Formula	Symmetry	System	Functional	Theoretical band gap [eV]	observed
cubic perovskite YAlO3	Pm-3m	-	PBE0@PBE	5.42	-
NbRuN2	P-6	at 4.5 GPa	DFT-PBEsol	0.00	-
rhombohedral BaTiO3	R3m	-	PBEsol0	4.78	BaTiO3 (P4mm): band gap 3.15 eV
CdMnSe2	Pm, No. 6	+1% equibiaxial strain in (100)	DFT-r2SCAN	1.46	-
SnSeTe	P3m1, No. 156	at p = 2 GPa	PBE+D3(BJ)	0.00	-
Te	Pm-3m, No. 221	-3.6% equibiaxial strain in (001)	DFT (LDA)	0.00	unstrained Te (P3121): band gap 0.33 eV
cubic perovskite KSnI3	-	at p = 4 GPa	DFT (LDA)	0.00	-
MnFeNi6	Fm-3m, No. 225	-1.5% equibiaxial strain in (001)	DFT-PBEsol	0.00	-
8H-ZnS	-	uniaxial [0001] strain of +0.75%	HSE06@PBE	3.14	unstrained ZnS (8H, P63mc): band gap 3.83 eV
A-type Sc2O3	-	-	DFT-PBE	3.40	Sc2O3 (Ia-3): band gap 6.0 eV (approximate)
AuAg2Sn3	Fmm2, No. 42	uniaxial [100] strain of -3%	PBE+D3(BJ)	0.00	-
rock-salt BaS	Fm-3m, No. 225	-	AM05	2.30	band gap 3.88 eV
HfZrSe4	Pc	on the lattice of HfVSe4	LAK	0.78	-
α-LiAlO2	R-3m	+1% biaxial strain in the (0001) plane, other dimensions held	HSE06@PBE	8.00	-
YScGaN3	Imm2, No. 44	in the YScInN3 lattice	DFT-PBE	1.17	-
CdZnS2	P3m1	-	HSE06@PBE	2.43	-